Calculated properties

According to DFT-PBEsol, MgScAu₄Zn₂ (R3m, #160) (R3m order with 50% unlike pairs) has an average volume per atom of 17 Å³/atom.
At the PET-OMat-S (machine-learned potential) level, CaCo₂Ga₂ (I4/mmm, #139) shows an average volume per atom of 17 Å³/atom.
According to PBE0, InAlPSb (P4̄m2, #115) has an average volume per atom of 27 Å³/atom.
At the DFT-PBEsol level, Fe₂Pt₅Zn (I4/mmm, #139) (spins ferromagnetic) shows an average volume per atom of 14 Å³/atom.
According to DFT-r2SCAN, In₂Ga₃AlAs₆ (C2, #5) (C2 order with 36% unlike pairs) has an average volume per atom of 25 Å³/atom.
At the MS2 level, FeIr₃ (Pm3̄m, #221) (remark: doubtful: the cell isn't fully relaxed) shows an average volume per atom of 13 Å³/atom.
According to DFT-r2SCAN, Cr₅B₃ (I4/mcm, #140) (at 3 GPa) has an average volume per atom of 9 Å³/atom. In experiments on Cr5B3 (I4/mcm) at ambient pressure, the volume is 9.91 Å³/atom (diffraction).
According to DFT (LDA), Cd₄SeTeS₂ (Amm2, #38) (-1.6% biaxial strain in the (100) plane) has an average volume per atom of 27 Å³/atom.
At the DFT-r2SCAN level, LiAu₂F₄ (Fd3̄m, #227) shows an average volume per atom of 14 Å³/atom.
According to SevenNet-0 (machine-learned potential), BaLaFe2O5 (P4/mmm) has an average volume per atom of 14 Å³/atom.
According to PET-OMAD-S (machine-learned potential), PbSi₃ (Pmmn, #59) has an average volume per atom of 24 Å³/atom.
At the OFR2 level, Sc₅Zn₄Al (P4/mmm, #123) shows an average volume per atom of 18 Å³/atom.
At the DFT-HSE06 level, AgInTe2 (I-42d) (at 3 GPa) shows an average volume per atom of 32 Å³/atom. When AgInTe2 (I-42d) at ambient pressure is measured, the volume is 33.02 Å³/atom (diffraction).
According to DFT-PBEsol, KSrCO₃F (P6̄m2, #187) (-3% biaxial strain in the (0001) plane) has an average volume per atom of 15 Å³/atom. Experiment gives unstrained KSrCO3F (P-6m2) a volume of 16.07 Å³/atom (293 K, diffraction).
According to DFT-HSE06, Au₄Si₂TeSe₅ (Cm, #8) has an average volume per atom of 27 Å³/atom.
At the SevenNet-l3i5 (machine-learned potential) level, Mn₃Fe₃Co₂Ni₂ (P4mm, #99) shows an average volume per atom of 11 Å³/atom.
At the DFT-PBEsol level, Y6N5F (C2/m) (+1% biaxial strain in the (001) plane) shows an average volume per atom of 15 Å³/atom.
According to DFT-r2SCAN, Cd₂Hg₂Te₃S (P1, #1) has an average volume per atom of 33 Å³/atom.
According to DFT-PBEsol, Pb2GeO4 (I4/mmm) has an average volume per atom of 13 Å³/atom.
At the DFT-r2SCAN level, YOs₂GeP (I4mm, #107) shows an average volume per atom of 17 Å³/atom.
At the N12 level, Ti₄CN (I4̄m2, #119) shows an average volume per atom of 13 Å³/atom.
At the DFT-PBEsol level, TaSiCSn (Pmm2, #25) shows an average volume per atom of 17 Å³/atom.
According to rev-vdW-DF2, Hf₂SnS₅Se (P3m1, #156) (-3% biaxial strain in the (0001) plane) has an average volume per atom of 22 Å³/atom.
According to SevenNet-l3i5 (machine-learned potential), Ti₂Ta₂CoAl₇ (Imm2, #44) has an average volume per atom of 15 Å³/atom.
At the DFT-r2SCAN level, InCuO (P21/m) (at 1.5 GPa) shows an average volume per atom of 17 Å³/atom.
At the DFT-PBEsol level, Nb₂MoIr (P4/mmm, #123) shows an average volume per atom of 16 Å³/atom.
According to TM, MoCo2Al (Fm-3m) has an average volume per atom of 12 Å³/atom.
At the DFT-r2SCAN level, CoN (F-43m) shows an average volume per atom of 9 Å³/atom.
At the DFT-r2SCAN level, Mn₂V₃GaS₈ (R3̄m, #166) (remark: not the ground state) shows an average volume per atom of 19 Å³/atom.
According to DFT-HSE06, Hf₂Co₂Ag (P4/mbm, #127) has an average volume per atom of 16 Å³/atom.
According to DFT-PBEsol, VCd (P21/m) has an average volume per atom of 17 Å³/atom.
According to MACE-MPA-0 (machine-learned potential), MgZn₅Se₆ (P3m1, #156) has an average volume per atom of 24 Å³/atom.